[LDA] barium disilicide (space group No. 191), (11-20)-oriented surface, slab thickness = 4.1 Å: E_surf = 0.75 J/m^2
[r2SCAN] magnesium oxide (space group No. 225): average volume per atom = 9.2 Å³/atom [experiment: volume = 9.28 Å³/atom (77 K, diffraction)]
[PBEsol] lithium hexafluorophosphate (space group No. 148), Nb-for-P substitution, substituted fraction x = 1/4: energy of substitution = -2.90 eV
[rev-vdW-DF2] hafnia (space group No. 29) (remark: doubtful: it includes the strain energy of another functional's geometry): ΔEf = -3.78 eV/atom [experiment: HfO2 (phase not stated): formation enthalpy = -271 kcal/mol (298 K)]
[MACE-MPA-0 (machine-learned potential)] BaPtSb3 (space group No. 42) (remark: doubtful: it relaxed to a cell whose proportions differ from the given one's by over 8%): average volume per atom = 28.8 Å³/atom
[PBE] In2CS (space group No. 160), (11-20)-oriented surface, slab thickness = 3.8 Å: mean NN distance = 2.234 angstrom, distance between the top and bottom atomic planes of the slab = 2.210 angstrom, smallest interatomic separation = 2.140 angstrom
[PET-MAD-S 1.6 (machine-learned potential)] Ta2NbSi6 (space group No. 21), (001)-oriented surface, slab thickness = 6.6 Å: E_surf = 2.37 J/m^2
[MACE-MPA-0 (machine-learned potential)] Hf3Mo2WC3N3 (space group No. 157): GH = 92.08 GPa, Hill-averaged Young's modulus = 244.9 GPa, largest normal-mode wavenumber at the simulation cell's Brillouin-zone center = 491.2 cm-1, mixing energy relative to HfMoCN and HfWCN in the P3m1 structure = 1.625 meV atom⁻¹